Task: estimate the r2SCAN meta-GGA result for Y5SbTe4 (I4/mmm).
Answer: incompressibility 65 GPa

Task: estimate the r2SCAN meta-GGA result for CuAuTe (Pnma).
Answer: incompressibility 54 GPa

Task: estimate the r2SCAN+rVV10 result for CdAl2GeN4 (Pmn21).
Answer: incompressibility 190 GPa

Task: estimate the r2SCAN meta-GGA result for Bi4Ru3IrO14 (R-3m).
Answer: incompressibility 189 GPa

Task: estimate the r2SCAN meta-GGA result for Ga2OF4 (P-3c1).
Answer: incompressibility 86 GPa

Q: What does r2SCAN+U give for PbCoSiO4 (P63)?
A: The incompressibility is 48 GPa.

Task: estimate the r2SCAN+U result for CuHg3O4 (P-4).
Answer: incompressibility 60 GPa

Task: estimate the r2SCAN meta-GGA result for Tl8Cd3Zn9Te16 (P2).
Answer: incompressibility 30 GPa

Task: estimate the r2SCAN meta-GGA result for Mg2Cu3Zn (P63/mmc).
Answer: incompressibility 98 GPa

Task: estimate the r2SCAN meta-GGA result for strontium manganese trioxide (SrMnO3) (Pm-3m).
Answer: incompressibility 191 GPa
As measured, SrMnO3 (4-layer polytype, P63/mmc) has a bulk modulus of 136 GPa (powder, compression in nitrogen medium to 40 GPa).

Q: What does r2SCAN meta-GGA give for Cs5TlSc2(BO3)4 (P1)?
A: The incompressibility is 26 GPa.

Task: estimate the r2SCAN+U result for CaMn4O5 (P-1).
Answer: incompressibility 149 GPa